First-principles data

1. SrCo$_{2}$TeO$_{6}$ (R3): r2SCAN+U mean atomic volume 12.0 Å^3/atom
2. NaLaS2 (P-3m1): an optimally tuned hybrid (PBE-based, with a spin-orbit correction) offset of the lowest direct gap above the band gap, calculated with the optimally tuned hybrid 0.31 eV
3. rock salt TbS: DFT-PBE mean atomic volume 21.4 Å^3/atom [expt.: volume 20.98 Å³/atom (diffraction)]
4. PbI$_{2}$ (I$\bar{4}$2d): r2SCAN+rVV10 formation energy -0.51 eV per atom [expt.: PbI2 (P-3m1): formation enthalpy -175 kJ/mol, or -0.605 eV/atom (298 K)]
5. NbSe$_{2}$Br$_{2}$ (C2/m): rev-vdW-DF2 formation energy -0.78 eV per atom
6. Na$_{2}$PdS$_{2}$ (Cmc2$_{1}$): DFT-HSE06 calculated E$_{gap}$ 2.05 eV
7. SbI (C2/m): DFT-HSE06 calculated min. direct gap 1.31 eV
8. Cs$_{2}$Zn$_{3}$N$_{2}$S (P2$_{1}$): DFT-r2SCAN calculated min. direct gap 0.28 eV